At the GGA-PBEsol level, TaNbP2 in P4/mmm shows an electronic DOS in a window of about ±0.2 eV centered on the Fermi energy of 0.683 states/eV per atom, a Hill shear modulus of 83.80 GPa, an E_Hill of 219.5 GPa, an elastic constant C11 of 295.3 GPa, an elastic constant C12 of 216.9 GPa and an elastic constant C13 of 65.41 GPa. At the GGA-PBEsol level, bromellite (beryllium monoxide) (at 12 GPa) shows a m_h* (harmonic average over directions) of 1.029 m_e, a Hill shear modulus of 162.8 GPa, an E_Hill of 404.4 GPa, an elastic constant C11 of 492.0 GPa and an elastic constant C12 of 166.4 GPa. Experimentally, BeO (P63mc) at ambient pressure has a Young's modulus of 300 GPa (ceramic of density 2.80), a C11 of 460.6 GPa (single crystal, 300 K) and a C12 of 126.5 GPa (single crystal, 300 K). Experimentally, BeO (wurtzite, P63mc) at ambient pressure has a shear modulus of 165.33 GPa (298 K, Hill average from single-crystal constants, ultrasonic pulse). According to WC, ordered Cd₀.₅Mg₀.₅S in P3m1 has a calculated direct band gap of 1.869 eV. According to DFT-LDA, RuO2 in P42/mnm (-0.5% uniaxial strain along [001]) has a calculated energy band gap of 0.00 eV. Experiment gives unstrained RuO2 (rutile, P42/mnm) a band gap of 0 eV (metallic, no gap). At the PBE+D3 level, zinc-blende ZnS in F4̄3m (uniaxial [111] strain of -0.75%) shows a total energy per atom referenced to zero strain of 0.429 meV/atom and a uniaxial stress (tension positive) of -0.818 GPa. At the GGA-PBEsol level, palladium diantimonide in Pa3̄ shows a bulk modulus B of 103 GPa. At the GGA-PBEsol level, Al₃PSb₂ in I4̄m2 shows an effective mass of electrons of 0.18 m_e. At the SCAN level, Li3Sb in Fm-3m shows a calculated direct band gap of 2.792 eV. In experiments on Li3Sb (Fm-3m), the smallest direct gap is 3.1 eV (film, optical). According to GGA-PBEsol, CaB6 in Pm-3m has a bulk modulus B of 153 GPa. As measured, it has a bulk modulus of 170 GPa (powder, synchrotron XRD in a diamond anvil cell at room temperature). At the r²SCAN level, alpha-Zr in P63/mmc (at 2 GPa) shows a bulk resistivity × MFP, basal plane of 16.50 10⁻¹⁶ Ω m² and a ρλ product along [001] of 11.34 10⁻¹⁶ Ω m². According to GGA-PBEsol, L12 Ni3Ge in Pm-3m has a volume of 10.9 Å3/atom. According to DFT-LDA, TiZr₂NbN₄ in P6̄m2 has a calculated energy band gap of 0.00 eV. At the GGA-PBEsol level, fluorite-type SrCl2 in Fm-3m (+1% biaxial strain in the (110) plane) shows a wavenumber of the lowest-lying optical phonon at the Brillouin zone centre (negative if imaginary) of 132.8 cm^-1, a mean phonon thermal conductivity κ_ph at a temperature of 300 K of 2.472 W m-1 K-1 and a mean phonon thermal conductivity κ_ph at 300 K, excluding phonon-isotope scattering of 2.488 W m-1 K-1. When unstrained SrCl2 (Fm-3m) is measured, the thermal conductivity is 2.11 W/(m K) (ceramic, 300 K, hot-pressed, impure, corrected for 3 vol% TiO2 opacifier). According to GGA-PBEsol, W₅Ti₃ in R32 has a calculated energy band gap of 0.00 eV. According to PET-OMat-S (machine-learned potential), InBN₂ in P4̄m2 (remark: without LO-TO splitting) has a top zone-centre optical mode of 868 cm^-1. At the GGA-PBEsol level, rock-salt ScN in Fm-3m shows a bulk modulus B of 213 GPa. As measured, ScN (Fm-3m) has a bulk modulus of 221 GPa (powder, synchrotron XRD in a diamond anvil cell to 53.9 GPa).